Calculated properties

According to PBE0, Al3NP2 [P3m1] has a calculated VBM–CBM gap of 1.63 eV.
According to HSE06, ordered Sc0.25In0.5Ga0.25N [P3m1, No. 156] (-1.2% biaxial strain parallel to (0001)) has a calculated VBM–CBM gap of 1.83 eV.
In the lab, K2TeBr6 (P21/c) at ambient pressure shows an optical gap of 2.17 eV (optical). According to HSE06, K2TeBr6 [Fm-3m] (at 2 GPa) has a calculated VBM–CBM gap of 2.34 eV.
At the PBE+D3(BJ) level, In5GaTe2Se4 [P3m1] (+1.5% uniaxial strain along [11-20]) (remark: doubtful: the gap is so narrow that the bands may be crossed or inverted) shows a calculated VBM–CBM gap of 0.10 eV.
Experimentally, FeIn2S4 (alloy, Fd-3m) has a band gap of 1.45 eV (80 K, optical transmission). According to HSE03, FeIn2S4 [Fd-3m] (no spin) has a calculated VBM–CBM gap of 0.00 eV.
At the PBE level, CrCoBr4 [Cmmm] (at 6 GPa) shows a calculated VBM–CBM gap of 0.00 eV.
At the PBE level, LiAgClBr [P3m1, No. 156] (+1% biaxial strain parallel to (10-10)) shows a calculated VBM–CBM gap of 2.08 eV.
At the LDA level, a sheet of WMoSe4 shows a calculated VBM–CBM gap of 1.54 eV.
At the HSE06 level, ordered MoSe1.2Te0.8 [P3m1, No. 156] (remark: doubtful: the step to a band edge, which was taken from another method's bands, may not hold here) shows a calculated VBM–CBM gap of 0.00 eV.
According to HSE03, TiSn2S6 [C2/m, No. 12] has a calculated VBM–CBM gap of 0.78 eV.
In the lab, unstrained Pd3La (Pm-3m) shows a band gap of 0 eV (a metal, no gap). At the r²SCAN level, L12 Pd3La [Pm-3m, No. 221] (-3% biaxial strain parallel to (001)) shows a calculated VBM–CBM gap of 0.00 eV.
At the HSE06@PBE level, berlinite-type boron phosphate shows a calculated VBM–CBM gap of 9.26 eV.
When InSb0.5As0.5 (alloy, zinc blende, F-43m) is measured, the band gap is 0.11 eV (film, 5 K, magneto-infrared transmission). At the LDA level, ordered InSb0.5As0.5 [P-4m2, No. 115] (+1% biaxial strain parallel to (001)) shows a calculated VBM–CBM gap of 0.00 eV.
Measurements on SrSnO3 (Pnma) at ambient pressure find a band gap of 3.93 eV. At the HSE06@PBE level, tetragonal strontium stannate [I4/mcm, No. 140] (at 2.5 gigapascals) shows a calculated VBM–CBM gap of 3.58 eV.
Experimentally, CdTe (F-43m) has a band gap of 1.5 eV (sphalerite, at Γ). According to GW (G0W0 from PBE), cadmium telluride (CdTe) has a calculated VBM–CBM gap of 1.15 eV.
At the r²SCAN level, In4P3N [P-43m, No. 215] shows a calculated VBM–CBM gap of 0.00 eV.
Experiment gives NbLa3O7 (phase not stated) a band gap of 3.9 eV (powder). According to revTPSS, NbLa3O7 [Cmcm, No. 63] has a calculated VBM–CBM gap of 2.94 eV.
According to HSE06, PbBi2S2Te2 [R-3m] has a calculated VBM–CBM gap of 0.74 eV.
At the r²SCAN level, ordered HfW0.5Mo1.5N3 [P3m1, No. 156] (at 4.5 gigapascals) shows a calculated VBM–CBM gap of 0.00 eV.
At the PBE level, RbGa3 [I-4m2] (+2.4% biaxial strain in the (100) plane, other dimensions held) (remark: doubtful: the gap is so narrow that the bands may be crossed or inverted) shows a calculated VBM–CBM gap of 0.05 eV.
When SnSe (Pnma) is measured, the band gap is 0.88 eV (polycrystal, 95% dense, UV-Vis-NIR reflectance). At the GLLB-SC level, beta-tin selenide (remark: doubtful: the k-points may have missed a band edge, or a crossing of bands) shows a calculated VBM–CBM gap of 0.86 eV.
According to PBEsol, HfZrSiPd [Pm] (on the lattice of HfZrSiGe) has a calculated VBM–CBM gap of 0.00 eV.
According to PBE, AlTi3B [Pm-3m, No. 221] (ε = -3.6% along [110], all other strain components zero) has a calculated VBM–CBM gap of 0.00 eV.
According to r²SCAN, NbTa3Si4 [Pmmm] (at 10 GPa) has a calculated VBM–CBM gap of 0.00 eV.